{"formula": "BaRuFeS6", "sg": "P-6m2, no. 187", "xc": "PBEsol", "calculated VBM–CBM gap [eV]": 0.00}
{"formula": "ordered Cd0.25Mg0.75Te", "sg": "Pmm2, no. 25", "lab value": "Cd0.25Mg0.75Te (alloy, F-43m): band gap = 2.8 eV (film)", "xc": "GW (G0W0@HSE06)", "calculated VBM–CBM gap [eV]": 3.31}
{"formula": "CsNa2RhCl6", "sg": "R-3, no. 148", "case": "at 2 GPa", "xc": "HSE06", "calculated VBM–CBM gap [eV]": 3.71}
{"formula": "AgCuIn2S2Te2", "sg": "C2", "xc": "optPBE-vdW", "calculated VBM–CBM gap [eV]": 0.00}